Calculated properties

Crystal	Space group	System	expt.	Method	Remark	Result
epsilon-Fe2N-type ditungsten carbide	-	+2% (11-20) biaxial strain	unstrained W2C (hexagonal): band gap 0 eV (a metal, no gap)	AM05	-	computed band gap 0.00 eV
ZnO (zinc oxide)	-	-	volume 11.90 Å³/atom (298 K, diffraction)	PET-OMat-S+D3(BJ) (machine-learned potential)	-	volume 12.1 Å³ per atom
hexagonal lutetium niobium nitride (LuNbN2)	P63/mmc, No. 194	-	-	optB88-vdW	-	volume 11.9 Å³ per atom
trigonal cesium yttrium manganese chloride (CsYMnCl6)	P-31m, No. 162	-	-	PBEsol+SOC	-	largest spin moment on one atom 4.438 μB; largest orbital moment on one atom, in size 0.002 μB
monoclinic indium aluminum phosphide (In5AlP6)	Pm, No. 6	+2.25% biaxial strain parallel to (010), zero out-of-plane strain	-	PBE0-1/3	-	computed smallest direct gap 2.490 eV
monoclinic AgNiO2 (silver nickelate)	C2/c, No. 15	-	-	DFT (r2SCAN)	-	computed band gap 0.00 eV
tetragonal intermetallic CdCu	P4/mmm, No. 123	-	-	hybrid DFT (HSE06)	doubtful: it includes the strain energy of another functional's geometry	formation energy 0.01 eV per atom
orthorhombic intermetallic CsKBi3	Fmmm, No. 69	-	-	PET-MAD-S 1.6 (machine-learned potential)	doubtful: it relaxed to a cell whose proportions differ from the given one's by over 8%	shear modulus (Hill average) 5.61 GPa; Young's modulus (Hill average) 14.23 GPa; Poisson's ratio (Hill average) 0.269; longitudinal speed of sound in a polycrystal 1.794 km/s; transverse speed of sound in a polycrystal 1.009 km/s; elastic Debye temperature 91.87 K
tetragonal copper germanide (Cu4Ge)	P4/nbm, No. 125	-	-	hybrid DFT (HSE06)	doubtful	density of states within about 0.2 eV of the Fermi level 0.195 states/eV per atom
cubic SrGeBr6	Fm-3m, No. 225	-	-	PBEsol+D3(BJ)-ATM	-	lowest optical phonon at the zone centre (negative if imaginary) -45.52 cm⁻¹
tetragonal sodium aluminum selenide (NaAlSe2)	I4/mcm, No. 140	-	-	DFT (r2SCAN)	-	bulk modulus 32 GPa
tetragonal intermetallic CoAg2Cu2	I4/mmm, No. 139	+1% (001) biaxial strain	-	DFT-LDA	-	net magnetic moment 0.27 μB per atom